Computed values

According to HSE06+D3(BJ), Ta2Re2S7Se [P3m1, no. 156] has a total magnetic moment per atom of 0.26 Bohr magnetons per atom.

In the lab, LaBi2O4Cl (P21/c) shows a band gap of 2.79 eV (powder, optical absorption edge). According to HSEsol, LaBi2O4Cl [P4/mmm, no. 123] has a computed E_g (direct) of 2.563 eV.

At the HSE06 hybrid DFT level, NaRhSe2 [R3m, no. 160] shows a formation enthalpy of -0.90 eV per atom.

At the HLE16 level, Ge4S2SeTe [Cm, no. 8] (pressure: 1.5 GPa) shows a computed E_g (direct) of 0.593 eV.

According to HSE06 hybrid DFT, MnGaGe [P4/nmm] (-3.6% biaxial strain in the (100) plane) (remark: doubtful) has a lowest Γ-point phonon frequency excluding acoustic modes (imaginary reported as negative) of 75.57 cm-1.

At the DFT (PBEsol) level, TaRhIr2 [P4/mmm, no. 123] shows a computed band gap of 0.00 eV.

In the lab, unstrained CdS (P63mc) shows a band gap of 2.41 eV. According to HSE06 hybrid DFT, greenockite (cadmium sulphide) ([0001] axis strained uniaxially by -2%) has a computed E_g (direct) of 2.235 eV.

According to WC, SrLa2 [I4/mmm, no. 139] (remark: doubtful: it includes the strain energy of another functional's geometry) has a formation enthalpy of 0.06 eV per atom.

According to HSE06 hybrid DFT, BaPbHf2O6 [Cm, no. 8] has a density of 8.338 g/cm³, a mean nearest-neighbour (NN) spacing of 2.108 Å, a length of lattice vector a of 11.11 Å, a unit-cell parameter b of 4.020 Å, a unit-cell edge length c of 7.174 Å and a lattice angle β of the conventional cell of 97.47 °.

At the HSE06 hybrid DFT level, Pt4Ag6LiAu [I4/mmm, no. 139] (remark: doubtful) shows a density of states N(E) averaged over approximately E_F ± 0.4 eV of 0.279 states/eV per atom.

At the mBEEF level, Nb5Mo3 [P4/mmm] (at 3 GPa) shows an atomic volume of 16.4 Å³/atom.

According to r2SCAN+SOC, Sr2FeCuO6 [R-3] (on the lattice of Sr2FeAuO6) has a total magnetic moment per atom of 0.50 Bohr magnetons per atom.

At the LC-ωPBE level, Al4PAs3 [R3m] (at 4 GPa) shows a computed E_g (direct) of 7.910 eV.

At the r2SCAN meta-GGA level, double perovskite Ba2ScNbO6 [Fm-3m] (at 16 GPa) shows a computed E_g (direct) of 3.398 eV.

At the r2SCAN meta-GGA level, MgHg6Se5Te2 [R3m] shows a formation enthalpy of -0.36 eV per atom.

According to DFT (PBEsol), Tl2Ga2AlN5 [R3m, no. 160] has a lowest Γ-point phonon frequency excluding acoustic modes (imaginary reported as negative) of 38.15 cm-1.

At the PET-MAD-S 1.6 (machine-learned potential) level, Sn2HfSiO8 [C2/m, no. 12] shows a K_0 of 224 GPa.

At the SevenNet-l3i5 (machine-learned potential) level, NbMnPt2 [I4/mmm, no. 139] (remark: not the ground state) shows a formation enthalpy of -0.55 eV per atom.

At the HSE06 hybrid DFT level, Ba3RhO6 [C2/m, no. 12] (remark: not the ground state) shows a formation enthalpy of -1.85 eV per atom.

At the r2SCAN meta-GGA level, TaCuAl [P-62m] shows a density of 10.19 g/cm³, a mean nearest-neighbour (NN) spacing of 2.587 Å, a length of lattice vector a of 7.099 Å, a unit-cell edge length c of 3.041 Å and an average Cu-site bond length (11 nearest neighbors) of 2.701 Å.

According to HISS, InScO2 [C2/m, no. 12] has an atomic volume of 15.0 Å³/atom.

According to r2SCAN meta-GGA, ScVB4 [Immm] has a formation enthalpy of -0.85 eV per atom.

According to M11-L, LiSr2CuO4 [P4/mmm, no. 123] (same cell size and shape as LiSr2AgO4) has a computed E_g (direct) of 1.289 eV.

At the r2SCAN meta-GGA level, Ga2SSe2 [I41md, no. 109] shows an atomic volume of 27.7 Å³/atom.